wurtzite-stannite Cu2ZnGeS4 (Pmn21) by r²SCAN => a-axis lattice thermal conductivity at room temperature (r2SCAN, phonon BTE) 8.95 W m⁻¹ K⁻¹, lattice thermal conductivity along the b axis at room temperature (BTE, r2SCAN) 7.65 W m⁻¹ K⁻¹, κph ∥ c (300 K, BTE, r2SCAN) 9.29 W m⁻¹ K⁻¹, mean free path above which phonons carry half of the heat at room temperature (Boltzmann transport, r²SCAN) 176.5 nm, average LTC at room temperature excluding isotope scattering, from r2SCAN Boltzmann transport calculations 8.72 W m⁻¹ K⁻¹, τ_4ph⁻¹/τ_tot⁻¹ for heat-carrying modes (r2SCAN-BTE, T = 300 K) 13.0 %
Ca3UO6 (R-3) by r²SCAN => largest principal value of the lattice thermal conductivity tensor at room temperature calculated with the r²SCAN functional 6.32 W m⁻¹ K⁻¹
Ga4GeSb2Te (I-42m, no. 121) by r2SCAN+rVV10, harmonic => lowest optical phonon frequency ω_opt(Γ) in r2SCAN (< 0 if imaginary) 57 cm^-1, maximum Γ-point phonon frequency ω_max (r²SCAN, no non-analytic term correction) 275 cm^-1, lowest cell-doubling phonon frequency (r2SCAN, negative if imaginary) 43 cm^-1, largest-magnitude imaginary frequency in the r2SCAN phonon spectrum (shown as negative, 0 if none) 0 cm^-1, upper limit of the r2SCAN phonon spectrum 278 cm^-1, mode-averaged phonon frequency ω_avg from the r2SCAN meta-GGA 150 cm^-1
In4PdCe (Cmcm, no. 63) by r²SCAN => V/N 23.8 Å³ per atom
Sc11Ge10 (I4/mmm, no. 139) by r²SCAN => V/N 19.2 Å³ per atom
Al2La2Ge3 (C2/m, no. 12) by r²SCAN => ΔHf -0.69 eV atom⁻¹
Bi2O2(BO3) (Cmc21) by r2SCAN+rVV10 (remark: with spin-orbit coupling) => energy relative to competing phases 81 meV atom⁻¹
CuCaSF (P4/nmm, no. 129) by PBEsol, with the gap widened to HSE06's => ion-clamped dielectric constant (Eg increased to the HSE06 value) 4.9, static relative permittivity εr with the bandgap opened to match HSE06 15.7
Sc2BC2 (I4/mmm, no. 139) by phonons alone in r2SCAN, at 300 K => r2SCAN electron mean free path at room temperature, including any spin-orbit correction 8.0 nm, intrinsic (phonon-limited) resistivity ρe-ph at room temperature (r²SCAN plus SOC correction, if any) 20.25 uOhm cm
Sc4Co7Ge6 (Im-3m) by r2SCAN+rVV10 => chroma 5, perceptual lightness L* 79, a* value 1, b* (yellowness/blueness) 5, flat-surface absorptance averaged over the solar spectrum 45 %, visible light transmittance of a film 10 nm thick 19 %
spinel Ni2CoO4 (Fd-3m) by r²SCAN => ΔHf -1.23 eV atom⁻¹
rhombohedral tetraaluminium tricarbide by r²SCAN => a-axis lattice thermal conductivity at room temperature (r2SCAN, phonon BTE) 28.52 W m⁻¹ K⁻¹, lattice thermal conductivity along the b axis at room temperature (BTE, r2SCAN) 28.52 W m⁻¹ K⁻¹, κph ∥ c (300 K, BTE, r2SCAN) 28.22 W m⁻¹ K⁻¹, mean free path above which phonons carry half of the heat at room temperature (Boltzmann transport, r²SCAN) 53.9 nm, average LTC at room temperature excluding isotope scattering, from r2SCAN Boltzmann transport calculations 28.47 W m⁻¹ K⁻¹, r2SCAN four-phonon scattering fraction for heat-carrying modes at room temperature 4.18 %
Ca2Ga2SiO8H2 (I-42m, no. 121) by HSE => calculated E_gap 5.57 eV
Sm3GaS6 (Cmc21) by r2SCAN, for one domain at 0 K => abs(d33) 1.2 pC/N
GaScO3 (C2/m, no. 12) by r2SCAN0 => ΔHf -3.06 eV atom⁻¹
HgCu2SiTe3Se (Cm, no. 8) by HSE => calculated Eg (direct) 0.81 eV
PbBaTeO6(0001) surface (P312, no. 149) by r²SCAN => surface energy 0.73 J/m^2
Ti3MgN4 (R-3m, no. 166) by r2SCAN, for the best-conducting or the mean polarisation => energy of the first plasmon for the polarisation of highest conductivity or averaged over polarisations 1.93 eV
MgHf4N5 (I4/m), (001) surface by r²SCAN => surface energy 1.68 J/m^2
Al3Ir(21-30) surface (P63/mmc, no. 194) by r²SCAN => surface energy 1.38 J/m^2
orthorhombic samarium monoaluminate by r2SCAN, quasi-harmonic to first order => direction-averaged linear expansion coefficient αL(300 K) computed with the r2SCAN functional 6.7 10⁻⁶/K, r2SCAN average linear TEC in the range 300–1000 K 8.4 10⁻⁶/K, average Grüneisen parameter at room temperature (r2SCAN) 1.34, constant-volume thermal pressure coefficient at room temperature from the r2SCAN functional 3.86 MPa/K
AlHg2CuS4 (I-42m, no. 121) by r²SCAN => calculated Eg (direct) 0.56 eV
PrSeBr (P21/c, no. 14) by r2SCAN+rVV10 => ΔHf -2.19 eV atom⁻¹
AlNdGe(105) surface (I41md, no. 109) by r²SCAN => surface energy 1.08 J/m^2
ordered inverse spinel dizinc titanate by DD-r2SCANH with spin-orbit coupling => Eg^dir − Eg (DD-r2SCANH) 0.00 eV
Bi6TiO16P2 (C2, no. 5) by HSE06 with spin-orbit coupling => energy gap Eg from HSE06 with spin-orbit interaction 3.73 eV
Zr2SeS2 (C2/m, no. 12) by GGA-PBEsol => magnetic moment 0.00 Bohr magnetons per atom
ZnCd2S3(010) surface (Cc, no. 9) by r2SCAN+rVV10 => surface energy 0.61 J/m^2
SbAs3Se6 (P-1, no. 2) by r2SCAN+rVV10 => density 5.06 g/cc, energy relative to competing phases 9 meV atom⁻¹, atomisation energy per atom 2.98 eV atom⁻¹
cadmium aluminum selenide (Fd-3m, no. 227) by r²SCAN => calculated E_gap 2.05 eV; vs lab value: CdAl2Se4 (I-4): optical gap = 2.95 eV (assuming a direct transition, at room temperature, by optical transmittance and reflectance, on a single crystal)
TlAgO2 (R-3m) by r²SCAN => magnetic moment 0.00 Bohr magnetons per atom
KCd2Br5 (P21/m) by r2SCAN+rVV10 => lowest zone-center optical phonon frequency 28 cm^-1, highest optical phonon frequency for q → 0 including the nonanalytic term 230 cm^-1